Computed values

tetragonal Hf$_{2}$Pd$_{3}$Ag (P4mm), -0.5% axial strain in the [001] direction
functional: DFT-PBEsol
lowest zone-center optical phonon frequency (negative if imaginary): 79.24 cm-1

hexagonal ZrMoS$_{2}$Te$_{2}$ (P$\bar{6}$m2)
functional: r2SCAN+rVV10
lowest zone-center optical phonon frequency (negative if imaginary): 25.31 cm-1

monoclinic HfW$_{2}$NbSi$_{4}$ (Pm)
functional: DFT-PBEsol
incompressibility: 205 GPa

K2TiNbO6 (Fm-3m)
functional: PET-OMAD-S (machine-learned potential)
incompressibility: 164 GPa

trigonal SrBaCu$_{2}$As$_{2}$ (P$\bar{3}$m1)
functional: DFT (r2SCAN)
V/N: 23.7 Å^3/atom

LiZrSe2 (P-3m1), -0.75% uniaxial strain along [0001]
functional: DFT (r2SCAN)
V/N: 20.1 Å^3/atom

MgAgAs-type LuNiSb
functional: DFT (r2SCAN)
V/N: 20.1 Å^3/atom
experiment: volume = 20.04 Å³/atom (diffraction)

rhombohedral KAgF$_{6}$ (R$\bar{3}$m)
functional: SCAN+rVV10
remark: doubtful
harmonic mean of the directional hole effective masses: 3.936 m_e

hexagonal Nb$_{2}$PbC (P6$_{3}$/mmc)
functional: DFT (r2SCAN)
lowest zone-center optical phonon frequency (negative if imaginary): 51.07 cm-1

rhombohedral ScAl$_{2}$CNO (R$\bar{3}$m)
functional: DFT (LDA)
calculated band gap: 0.15 eV

tetragonal Zr$_{2}$Pt$_{2}$AlSb (I$\bar{4}$2d)
functional: r2SCAN+rVV10
V/N: 20.7 Å^3/atom

WC-type NbN, at 7.5 GPa
functional: r2SCAN+rVV10
V/N: 10.8 Å^3/atom
experiment: NbN (P-6m2) at ambient pressure: volume = 10.44 Å³/atom (diffraction)

orthorhombic MgAu$_{3}$B (Amm2)
functional: SCAN
N(E) within ~0.2 eV of E$_{F}$: 0.320 states/eV per atom

orthorhombic LaIn$_{2}$ (Imma)
functional: DFT-PBEsol
direction-averaged Drude plasma frequency: 2.673 eV
direction-averaged resistivity scaling figure of merit (ρ$_{0λ}$): 24.18 10⁻¹⁶ Ω m²

tetragonal RbKNb$_{2}$O$_{6}$ (I4mm)
functional: DFT-PBEsol
heat of formation: -2.56 eV per atom

orthorhombic CaLaIn$_{4}$ (Imm2)
functional: hybrid DFT (HSE06)
heat of formation: -0.55 eV per atom

SiGe (P-6m2), +1% biaxial strain in the (0001) plane, other dimensions held
functional: DFT-PBEsol
E(ε) − E(0): 2.713 meV atom⁻¹
avg. in-plane stress (+ = tension): 2.021 GPa

monoclinic Mg$_{2}$CdN$_{2}$ (C2/m)
functional: DFT (r2SCAN)
V/N: 14.5 Å^3/atom

wurtzite-derived Mg2SbN3 (Cmc21)
functional: PET-OMat-S (machine-learned potential)
average lattice thermal conductivity at 300 K: 35.08 W/(m K)
directionally averaged lattice thermal conductivity at 300 K without isotope scattering: 36.35 W/(m K)

tetragonal ZnIn$_{2}$Se$_{4}$ (P$\bar{4}$2m)
functional: PET-OMat-S (machine-learned potential)
lowest zone-center optical phonon frequency (negative if imaginary): 55.54 cm-1

zinc-blende AlP (F$\bar{4}$3m), -2.4% (111) biaxial strain
functional: SevenNet-l3i5 (machine-learned potential)
E(ε) − E(0): 14.22 meV atom⁻¹
avg. in-plane stress (+ = tension): -4.700 GPa

K2CsOI (P4/mmm)
functional: DFT-PBEsol
remark: without LO-TO splitting
maximum zone-center phonon frequency (no LO-TO splitting): 175 cm-1

monoclinic In$_{2}$Al$_{2}$N$_{3}$As (Cm)
functional: PET-MAD-S 1.6 (machine-learned potential)
V/N: 15.5 Å^3/atom

monoclinic Sc$_{2}$GaN$_{3}$ (C2/m)
functional: DFT (r2SCAN)
heat of formation: -1.48 eV per atom

monoclinic V$_{4}$Ni (C2/m)
functional: MACE-MPA-0 (machine-learned potential)
heat of formation: -0.07 eV per atom

TiZrTa2Si2 (I4mm)
functional: DFT (r2SCAN)
remark: without LO-TO splitting
maximum zone-center phonon frequency (no LO-TO splitting): 392 cm-1

hexagonal NbAu$_{2}$ (P6/mmm), at 4 GPa
functional: DFT-PBEsol
lowest zone-center optical phonon frequency (negative if imaginary): 58.43 cm-1

monoclinic MoAs$_{2}$ (C2/m)
functional: DFT (LDA)
N(E) within ~0.2 eV of E$_{F}$: 0.343 states/eV per atom

NbWSe4 (Cm)
functional: hybrid DFT (HSE06)
calculated band gap: 0.00 eV

orthorhombic ScCuRhSi$_{2}$ (F222)
functional: PET-OMat-S (machine-learned potential)
V/N: 15.2 Å^3/atom

rhombohedral Cd$_{2}$Hg$_{3}$SSe$_{4}$ (R3m)
functional: MACE-MPA-0 (machine-learned potential)
remark: without LO-TO splitting
maximum zone-center phonon frequency (no LO-TO splitting): 228 cm-1

orthorhombic Mg$_{2}$ZnSn$_{3}$O$_{6}$ (Fmm2)
functional: MACE-MPA-0 (machine-learned potential)
polycrystalline shear wave velocity: 2.303 km/s
elastic-constant Debye temperature T$_{D}$: 299.4 K